Calculated properties

r²SCAN run on Pd2CuGa (space group P4/mmm), +0.8% biaxial strain in the (001) plane finished: cell length a = 4.015 Å, c-axis length = 3.428 Å, ρ_calc = 10.40 g cm⁻³, ⟨dNN⟩ = 2.640 Å, shortest Pd–neighbor distance in the first coordination shell = 2.640 Å, largest Pd–ligand distance in the first coordination shell = 2.839 Å
r²SCAN run on K2BaMnV2O8 (space group P-3m1, No. 164) finished: cell length a = 5.695 Å, c-axis length = 7.358 Å, ρ_calc = 4.020 g cm⁻³, ⟨dNN⟩ = 1.946 Å, shortest V–neighbor distance in the first coordination shell = 1.681 Å, largest V–ligand distance in the first coordination shell = 1.732 Å; vs observed: a = 5.734, c = 7.386 Å (293 K, diffraction)
r2SCAN+D3(BJ) run on titanium ditelluride (space group P6_3/mmc, No. 194) finished: cell length a = 3.749 Å, c-axis length = 13.72 Å, ρ_calc = 6.029 g cm⁻³, ⟨dNN⟩ = 2.786 Å; vs observed: TiTe2 (P-3m1): density = 6.28 g/cm³
r²SCAN run on vanadium digermanide (space group P6_222, No. 180), (0001) in-plane biaxial strain of +2% finished: cell length a = 4.872 Å, c-axis length = 6.516 Å, ρ_calc = 7.296 g cm⁻³, ⟨dNN⟩ = 2.587 Å, shortest Ge–neighbor distance in the first coordination shell = 2.586 Å, largest Ge–ligand distance in the first coordination shell = 2.816 Å; vs observed: VGe2 (C40 (CrSi2 type), P6222): a = 4.806, c = 6.634 Å (metastable, synthesized at high pressure, X-ray powder diffraction)
r²SCAN run on Cu2ZnGeTe3Se (space group Cm), P1 order with 50% unlike pairs finished: cell length a = 8.397 Å, b-axis length = 8.357 Å, c-axis length = 7.226 Å, ρ_calc = 5.849 g cm⁻³, ⟨dNN⟩ = 2.480 Å
HSE run on Sc2C3N6 (space group R-3c, No. 167) finished: cell length a = 5.993 Å, c-axis length = 28.88 Å, ρ_calc = 2.329 g cm⁻³, ⟨dNN⟩ = 1.394 Å, shortest N–neighbor distance in the first coordination shell = 1.219 Å, largest N–ligand distance in the first coordination shell = 1.219 Å
r²SCAN run on Ni3Al5 (space group C2/m, No. 12), (001) in-plane biaxial strain of -1.5% finished: cell length a = 10.37 Å, b-axis length = 2.766 Å, c-axis length = 8.782 Å, ρ_calc = 5.081 g cm⁻³, ⟨dNN⟩ = 2.447 Å, shortest Ni–neighbor distance in the first coordination shell = 2.431 Å
r²SCAN run on LaZn2GeC (space group Cmcm, No. 63) finished: cell length a = 3.950 Å, b-axis length = 12.16 Å, c-axis length = 7.298 Å, ρ_calc = 6.711 g cm⁻³, ⟨dNN⟩ = 2.243 Å, shortest C–neighbor distance in the first coordination shell = 1.965 Å
r²SCAN run on Ga3AlN2As2 (space group Pm), -1% biaxial strain in the (001) plane finished: cell length a = 4.896 Å, b-axis length = 3.557 Å, c-axis length = 7.351 Å, ρ_calc = 5.370 g cm⁻³, ⟨dNN⟩ = 2.046 Å, shortest As–neighbor distance in the first coordination shell = 2.356 Å
r²SCAN run on γ-Cu3Sn (space group Fm-3m), at 12 GPa finished: cell length a = 5.931 Å, ρ_calc = 9.851 g cm⁻³, ⟨dNN⟩ = 2.568 Å, shortest Sn–neighbor distance in the first coordination shell = 2.568 Å, largest Sn–ligand distance in the first coordination shell = 2.568 Å, volume change = -7.513 %; vs observed: Cu3Sn (orthorhombic Cu3Ti type, Pmmn) at ambient pressure: density = 8.9 g/cm³; Cu3Sn (γ, cF16, Fm-3m) at ambient pressure: a = 6.11 Å
r²SCAN run on SnPtO4 (space group Cmmm, No. 65) finished: cell length a = 6.540 Å, b-axis length = 6.599 Å, c-axis length = 3.198 Å, ρ_calc = 9.091 g cm⁻³, ⟨dNN⟩ = 2.010 Å, shortest Pt–neighbor distance in the first coordination shell = 1.993 Å
GGA-PBEsol run on RbCo3O6 (space group C2/m, No. 12) finished: cell length a = 4.838 Å, b-axis length = 8.378 Å, c-axis length = 6.755 Å, ρ_calc = 4.472 g cm⁻³, ⟨dNN⟩ = 1.963 Å, β (conventional cell) = 103.7 degrees
GGA-PBEsol run on Fe7Pt (space group Cmmm, No. 65) finished: cell length a = 2.852 Å, b-axis length = 4.142 Å, c-axis length = 15.90 Å, ρ_calc = 10.36 g cm⁻³, ⟨dNN⟩ = 2.408 Å, shortest Fe–neighbor distance in the first coordination shell = 2.385 Å
r²SCAN run on LaPdZn (space group Pnma, No. 62), -1% strain applied along the [001] axis finished: cell length a = 7.194 Å, b-axis length = 4.465 Å, c-axis length = 8.033 Å, ρ_calc = 7.999 g cm⁻³, ⟨dNN⟩ = 2.780 Å, shortest Zn–neighbor distance in the first coordination shell = 2.689 Å
GGA-PBEsol run on In5GaAl2Sb8 (space group Cm, No. 8), (001) in-plane biaxial strain of +1% finished: cell length a = 12.96 Å, b-axis length = 10.81 Å, c-axis length = 6.679 Å, ρ_calc = 6.758 g cm⁻³, ⟨dNN⟩ = 2.919 Å, shortest Ga–neighbor distance in the first coordination shell = 2.895 Å
GGA-PBEsol run on UPAs (space group P4/nmm, No. 129) finished: cell length a = 3.813 Å, c-axis length = 7.803 Å, ρ_calc = 10.07 g cm⁻³, ⟨dNN⟩ = 2.717 Å
r²SCAN run on Y2TaNbSi2 (space group P-4m2, No. 115) finished: cell length a = 4.012 Å, c-axis length = 7.737 Å, ρ_calc = 6.771 g cm⁻³, ⟨dNN⟩ = 2.806 Å
GGA-PBEsol run on Ce2CuRuSi2 (space group P-4m2, No. 115), (001) in-plane biaxial strain of -0.75% finished: cell length a = 4.026 Å, c-axis length = 6.786 Å, ρ_calc = 7.563 g cm⁻³, ⟨dNN⟩ = 2.622 Å, shortest Si–neighbor distance in the first coordination shell = 2.431 Å, largest Si–ligand distance in the first coordination shell = 2.431 Å
HSE06+D3 run on C10H10Au2Cl2N2O2 (space group P-1, No. 2) finished: cell length a = 8.777 Å, b-axis length = 9.389 Å, c-axis length = 9.631 Å, ρ_calc = 2.981 g cm⁻³, ⟨dNN⟩ = 1.266 Å; vs observed: a = 8.765, b = 9.348, c = 9.515 Å (single crystal, 150 K, single-crystal X-ray diffraction, on the paper's own axes)
HSE run on InGa3Al4N8 (space group P3m1, No. 156), under 3 GPa finished: cell length a = 3.164 Å, c-axis length = 20.62 Å, ρ_calc = 5.052 g cm⁻³, ⟨dNN⟩ = 1.906 Å, shortest N–neighbor distance in the first coordination shell = 1.858 Å, largest N–ligand distance in the first coordination shell = 2.046 Å
r²SCAN run on Si3GeC4 (space group Cm), Cm order with 42% unlike pairs finished: cell length a = 21.12 Å, b-axis length = 3.114 Å, c-axis length = 5.392 Å, ρ_calc = 3.970 g cm⁻³, ⟨dNN⟩ = 1.893 Å, β (conventional cell) = 104.8 degrees
r²SCAN run on BaCu2P2 (space group P4/nmm), +3% biaxial strain in the (001) plane finished: cell length a = 4.428 Å, c-axis length = 9.622 Å, ρ_calc = 5.745 g cm⁻³, ⟨dNN⟩ = 2.637 Å, shortest Cu–neighbor distance in the first coordination shell = 2.447 Å, strain along the (001) plane normal = -2.670 %
r²SCAN run on ScTi2VO6 (space group R3, No. 146), R3 ordering, 25% unlike pairs finished: cell length a = 5.150 Å, c-axis length = 14.12 Å, ρ_calc = 4.419 g cm⁻³, ⟨dNN⟩ = 1.982 Å
r²SCAN run on δ′-Ti2N (space group I41/amd), +2.4% uniaxial strain along [001] finished: cell length a = 4.119 Å, c-axis length = 9.077 Å, ρ_calc = 4.734 g cm⁻³, ⟨dNN⟩ = 2.068 Å, shortest N–neighbor distance in the first coordination shell = 2.068 Å, largest N–ligand distance in the first coordination shell = 2.079 Å; vs observed: unstrained Ti2N (P42/mnm): density = 4.913 g/cm³ (X-ray density); unstrained Ti2N (delta', ThSi2 type, I41/amd): a = 4.198, c = 8.591 Å (298 K, composition about 38 at.% N)